First-principles data

r²SCAN+rVV10 gives MgAl₂Te₄ [Amm2, #38] a net magnetic moment μ of 0.00 Bohr magnetons per atom. a fit to the RPA's screening (on r²SCAN's bands) predicts that RaTiO₃ [R3m, #160] has an inverse screening radius of 1.45 Å⁻¹. DFT-HSE06 gives GeB₄O₈ [C2, #5] a computed energy band gap of 7.54 eV. DFT-r2SCAN predicts that ZrNbBeB₃ [P3m1, #156] has a K0 of 238 GPa. DFT-r2SCAN gives chromium orthoniobate (CrNbO₄) [P2/c, #13] a K0 of 171 GPa. Measurements on CrNbO4 (alloy, P42/mnm) find a bulk modulus of 180 GPa. DFT-HSE06 gives CaNbO₂F [Ama2, #40] a computed Eg (direct) of 2.53 eV. DFT-r2SCAN gives ScMgZr2Tc8 [P3m1] a rigidity modulus of 40 GPa and a modulus of elasticity of 113 GPa. HSE06, on the structure from r²SCAN predicts that scheelite-type lutetium lithium fluoride has a HSE06 electronic dielectric constant of 2.20. DFT-r2SCAN gives the (011) surface of W2Si3O12 [P1] a surface energy γ of 1.23 J/m2. r²SCAN, from the Fermi surface predicts that VNiB₃ [Cmcm, #63] has an average plasma frequency ωp of 3.16 eV. DFT-r2SCAN predicts that Li₂CaTe₂ [P-3m1, #164] (no spin) has a ρ of 3.84 g/cm3 and a cohesion energy of 3.44 eV/atom. r²SCANh gives BaWON2 [Pna21] an ion-clamped dielectric constant of 6.57, a lowest Γ-point optical vibrational wavenumber of 91 cm⁻¹ and a highest Γ-point phonon frequency including LO–TO splitting of 1040 cm⁻¹. DFT-HSE06 gives K₄Tl₄Al₆Si₆O₂₄ClF [P23, #195] a computed energy band gap of 5.74 eV. DFT-r2SCAN predicts that silver tetrathioarsenate (Ag₃AsS₄) [Pmn2₁, #31] has a rigidity modulus of 12 GPa and a modulus of elasticity of 34 GPa. DFT-HSE06 gives BaCeP2 [R-3m] a computed Eg (direct) of 1.24 eV. DFT-r2SCAN gives NdNi₂Sb₂ [I4/mmm, #139] a ρ of 8.37 g/cm3, an energy relative to competing phases of 43 meV per atom and a Fermi-level density of states of 0.35 per eV per atom.